{"compound": "cubic K2SiF6", "space_group": "Fm-3m", "system": "at 12 GPa", "measured": "K2SiF6 (Fm-3m) at ambient pressure: optical gap = 9.6 eV (powder, 7.3 K, exciton peak in synchrotron VUV luminescence excitation spectrum)", "method": "optB86b-vdW", "calculated smallest direct gap [eV]": 8.855}